First-principles data

DFT (PBEsol) gives LiTiO2 (space group P-3m1) a volumetric mass density of 3.986 g cm⁻³, a mean nearest-neighbour distance of 2.064 Å, an a of 2.844 Å, a c-axis lattice parameter of 5.162 Å and a ⟨dNN⟩ (O site, 6-fold coordination) of 2.089 Å. In experiments on LiTiO2 (Fm-3m), the density is 3.8 g/cm³ (powder, cubic, disordered Li and Ti).
DFT (PBEsol) predicts that NbGa3 (space group I4/mmm) has a volumetric mass density of 8.119 g cm⁻³, a mean nearest-neighbour distance of 2.668 Å, an a of 3.774 Å, a c-axis lattice parameter of 8.677 Å and a ⟨dNN⟩ (Nb site, 12-fold coordination) of 2.806 Å. As measured, NbGa3 (I4/mmm) has a = 3.79, c = 8.74 Å (diffraction).
DFT (PBEsol) predicts that L12 Ti3Al has a volumetric mass density of 4.424 g cm⁻³, a mean nearest-neighbour distance of 2.829 Å, an a of 4.001 Å, an average distance from Al to its 12 nearest neighbors of 2.829 Å and an average distance from Ti to its 12 nearest neighbors of 2.829 Å. In the lab, Ti3Al (P63/mmc) shows a density of 4.2 g/cm³.
DFT (PBEsol) gives NaCl-type SrO a volumetric mass density of 5.085 g cm⁻³, a mean nearest-neighbour distance of 2.567 Å, an a of 5.134 Å and a ⟨dNN⟩ (Sr site, 6-fold coordination) of 2.567 Å. When it is measured, the density is 5.009 g/cm³ (298 K) and a = 5.161 Å (298 K, diffraction).
DFT (PBEsol) predicts that Li2AlZn (space group Pmma) (2 + 2 superlattice) has a volumetric mass density of 3.015 g cm⁻³, a mean nearest-neighbour distance of 2.626 Å, an a of 4.353 Å, a unit-cell edge length b of 4.352 Å, a c-axis lattice parameter of 6.178 Å and an average distance from Al to its 8 nearest neighbors of 2.698 Å.
DFT (PBEsol) predicts that AuCuAl2 (space group P3m1) has a volumetric mass density of 8.629 g cm⁻³, a mean nearest-neighbour distance of 2.598 Å, an a of 2.893 Å, a c-axis lattice parameter of 8.350 Å and a ⟨dNN⟩ (Au site, 12-fold coordination) of 2.795 Å.
DFT (PBEsol) predicts that Ga2PN (space group P-4m2) has a volumetric mass density of 4.981 g cm⁻³, a mean nearest-neighbour distance of 2.099 Å, an a of 3.523 Å, a c-axis lattice parameter of 4.953 Å and a ⟨dNN⟩ (N site, 4-fold coordination) of 2.038 Å.
DFT (r2SCAN) predicts that YPtAs (space group F-43m) has a volumetric mass density of 9.147 g cm⁻³, a mean nearest-neighbour distance of 2.766 Å, an a of 6.388 Å and a ⟨dNN⟩ (As site, 4-fold coordination) of 2.766 Å.